Crystal & Space group & Functional & Result & expt. \\
\hline
tetragonal Lu$_2$Ge$_2$O$_7$ & - & HSE06 & computed min. direct gap 5.65 eV; computed E$_g$^SOC 5.64 eV & - \\
tetragonal Co$_2$ZnF$_6$ & P4$_2$/mnm, tetragonal & HSE06 & computed min. direct gap 4.82 eV; crystal density 4.65 g/cc; E$_{hull}$ (compound itself excluded from the hull) 0 meV atom⁻¹ & - \\
α-SnS & Pnma, orthorhombic & HSE06 & computed min. direct gap 1.66 eV & smallest direct gap 1.28 eV (orthorhombic puckered-layer (Pmcn), 300 K, polarized reflection/transmission) \\
trigonal Sc$_2$Ca$_9$O$_{12}$ & P$\bar{3}$m1, trigonal & HSE06 & computed min. direct gap 5.45 eV; crystal density 3.35 g/cc; E$_{hull}$ (compound itself excluded from the hull) 24 meV atom⁻¹ & - \\
triclinic Nb$_4$Cu$_2$O$_{11}$ & P1, triclinic & HSE06 & computed min. direct gap 2.14 eV & - \\
rhombohedral Cd$_2$Sr$_3$P$_2$Se$_2$ & R$\bar{3}$m, rhombohedral & HSE06 & computed min. direct gap 1.90 eV & - \\
rhombohedral ordered In$_{0.5}$Al$_{1.5}$O$_3$ & R3, rhombohedral & HSE06 & computed min. direct gap 5.61 eV & - \\
trigonal HfPdS$_2$ & P3m1, trigonal & HSE06 & computed min. direct gap 1.57 eV & - \\
orthorhombic InLaS$_3$ & Pnma, orthorhombic & r²SCAN & computed min. direct gap 1.98 eV & - \\
LaGeO2N & C2/c & HSE06 & computed min. direct gap 4.65 eV; computed E$_g$^SOC 4.61 eV & - \\
orthorhombic Ta$_2$LaNaO$_7$ & Ima2, orthorhombic & r²SCAN & computed min. direct gap 2.36 eV & - \\
rhombohedral V$_2$Sr$_3$O$_8$ & R$\bar{3}$c, rhombohedral & HSE06 & computed min. direct gap 5.37 eV & V2Sr3O8 (R-3m): band gap 3.75 eV (powder, UV-vis diffuse reflectance) \\
orthorhombic Bi$_2$SF$_4$ & Cmcm, orthorhombic & HSE06 & computed min. direct gap 2.98 eV; computed E$_g$^SOC 2.01 eV & - \\
orthorhombic Al$_2$BaO$_4$ & P2$_1$2$_1$2$_1$, orthorhombic & HSE06 & computed min. direct gap 5.87 eV & Al2BaO4 (P63): optical gap 6.5 eV (roughly, at 10 K, by ultraviolet excitation spectroscopy, on a powder) \\
orthorhombic ordered Hg$_{0.6}$Cd$_{0.4}$BeTe$_2$ & Pna2$_1$, orthorhombic & r2SCAN+rVV10 & computed min. direct gap 1.70 eV & - \\
monoclinic YLa$_7$O$_{12}$ & C2/c, monoclinic & HSE06 & computed min. direct gap 4.99 eV; crystal density 5.84 g/cc; E$_{hull}$ (compound itself excluded from the hull) 10 meV atom⁻¹ & - \\